DFT results

compound & space group & case & functional & remark & result & experimental value \\
\hline
Cd2TeSe & P-4m2 & - & r2SCAN meta-GGA & - & hole mass (harmonic mean over directions) 0.215 m_e & - \\
Ge$_{2}$S$_{3}$Se$_{5}$Sn$_{2}$ & - & 2D form, -2.4% biaxial strain in its plane & DFT (PBEsol) & doubtful: the gap is so narrow that the bands may be inverted & hole mass (harmonic mean over directions) 0.333 m_e & - \\
indium(III) nitride & P$\bar{6}$m2, #187 & - & GFN1-xTB (tight binding) & - & volume 15.3 Å³/atom & InN (P63mc): volume 15.39 Å³/atom (diffraction) \\
Nb$_{3}$W & P2/m, #10 & - & DFT (PBEsol) & - & transverse speed of sound in a polycrystal 1.986 km/s; elastic Debye temperature 260.9 K & - \\